{"compound": "ScPt2In2", "space_group": "Pmmn", "method": "r²SCAN+rVV10", "bulk modulus [GPa]": 125}
{"compound": "Ba2Ni2Hg", "space_group": "Cmmm", "method": "r²SCAN", "remark": "the magnetic order is undecided", "maximum local moment m_max [μB]": 0.36, "magnetization [T]": 0.00, "magnitude of the spin polarization at the Fermi level [%]": 0.00, "energy of the lowest non-ferromagnetic order relative to the ferromagnetic state [meV per magnetic atom]": -1}
{"compound": "MnFeAl", "space_group": "Pmmm", "method": "r²SCAN", "modulus of rigidity (G) [GPa]": 72, "Young's modulus of elasticity [GPa]": 180}
{"compound": "Ruddlesden-Popper Sr2TiO4", "method": "r²SCAN", "electronic part of the relative permittivity at the r²SCAN level": 4.55, "experiment": "electronic permittivity = 4.5 (powder, infrared reflectivity fit)"}
{"compound": "Zn2Sn2BiP3", "space_group": "C2", "method": "a fit to the RPA's screening (on r²SCAN's bands)", "inverse screening length [Å⁻¹]": 1.19}
{"compound": "CaIrO3-type MgGeO3", "method": "r²SCAN+rVV10", "crystal density [g/cm3]": 5.33, "decomposition energy (negative if stable) [meV/atom]": 125, "cohesive energy per atom [eV atom⁻¹]": 5.15, "experiment": "MgGeO3 (ilmenite, R-3): density = 4.97 g/cm³"}
{"compound": "Mn2Pd4InSb", "space_group": "R-3m", "method": "r²SCAN", "total magnetic moment per atom [μB per atom]": 1.11}
{"compound": "K3GeTe3 (100)", "space_group": "C2/c", "method": "r²SCAN+rVV10", "γ_surf [J m-2]": 0.32}